r2SCAN meta-GGA predicts that orthorhombic CoPtSi [No. 62] has a ΔH_f of -0.5 eV atom⁻¹.

r2SCAN+U predicts that tetragonal NiHf₂O₆ [No. 139] has a computed E_g of 0.0 eV.

SCAN gives CsHg2O2 [P-1] a ΔH_f of -0.7 eV atom⁻¹.

r2SCAN meta-GGA gives a (105)-oriented tetragonal MnFeCo surface [No. 107] a specific surface energy of 2.2 J/m².

r2SCAN+rVV10 gives Nb3As4 [Cm] a density of 7.77 g/cm^3, a formation energy with respect to competing phases of 22 meV per atom, a cohesive energy of 5.37 eV atom⁻¹ and a density of states at the Fermi level of 0.20 per eV per atom.

r2SCAN meta-GGA predicts that orthorhombic Ba₃IrO₅ [No. 58] has a ΔH_f of -2.3 eV atom⁻¹.

r2SCAN meta-GGA gives orthorhombic Ta₂ON₂ [No. 73] a net spin moment of 0.0 μ_B/atom.

r2SCAN meta-GGA predicts that tetragonal Mn₄CuGe [No. 123] has a net spin moment of 0.0 μ_B/atom.

r2SCAN meta-GGA gives rhombohedral NaSrI₃ [No. 148] a net spin moment of 0.0 μ_B/atom.

r2SCAN meta-GGA gives a (100)-oriented orthorhombic MnPd₂Zn surface [No. 51] a work function φ of 4.4 eV.

r2SCAN+U predicts that orthorhombic CuNiFeSnO₅ [No. 31] has a net spin moment of 0.0 μ_B/atom.

r2SCAN meta-GGA gives a (10-14)-oriented hexagonal Zr₂NiAs₂ surface [No. 194] (NSP calculation) a specific surface energy of 1.4 J/m².

r2SCAN meta-GGA predicts that Mn2FeSn [P4/mmm] has a net spin moment of 0.0 μ_B/atom. Experimentally, Mn2FeSn (alloy, P63/mmc) has a saturation moment per atom of 1.045 μB (5 K, neutron powder diffraction).

r2SCAN+U gives monoclinic Cs₄Li₂Cu₅AlF₂₄ [No. 10] (remark: the magnetic order is undecided) a largest local moment of 1.21 μB, a μ_0M_s of 0.00 T and a ferromagnetic stabilization energy relative to the lowest competing magnetic order of -63 meV per magnetic atom.

r2SCAN meta-GGA predicts that a (105)-oriented tetragonal Mn₂Co₂Al₃ surface [No. 139] has a specific surface energy of 2.1 J/m².

HSEsol gives orthorhombic Cs₂AgNbSe₄ [No. 70] a V/N of 34 Å^3/atom. When it is measured, the volume is 34.89 Å³/atom (diffraction).

r2SCAN+rVV10 predicts that orthorhombic CrP₂N₅ [No. 44] has a density of 3.70 g/cm^3, a formation energy with respect to competing phases of 343 meV per atom and a cohesive energy of 4.56 eV atom⁻¹.

r2SCAN meta-GGA gives monoclinic ZrNbWN₅ [No. 12] a computed E_g of 1.7 eV.

r2SCAN meta-GGA predicts that a (01-11)-oriented trigonal Mg₃Sb₂ surface [No. 164] has a specific surface energy of 0.4 J/m².

r2SCAN meta-GGA gives monoclinic Sr₂Ge₂Si [No. 11] a V/N of 26 Å^3/atom.

r2SCAN meta-GGA gives Ba3CaGeN4 [Pnna] a density of 5.31 g/cm^3, a formation energy with respect to competing phases of 28 meV per atom and a cohesive energy of 4.22 eV atom⁻¹.

r2SCAN meta-GGA predicts that monoclinic In₂AlN₂ [No. 6] has a V/N of 16 Å^3/atom.

r2SCAN meta-GGA gives monoclinic La₂Sc₄O₉ [No. 12] a V/N of 13 Å^3/atom.

G0W0@HSE06 with spin-orbit coupling predicts that cubic NaHg₄SbSe₃ [No. 215] (start: HSE06) has an energy margin of the class assignment at the G0W0 level of 0.40 eV, an E_inv (G0W0, negative for inverted bands) of -0.71 eV and a lasting inversion energy from one-shot GW of -0.40 eV.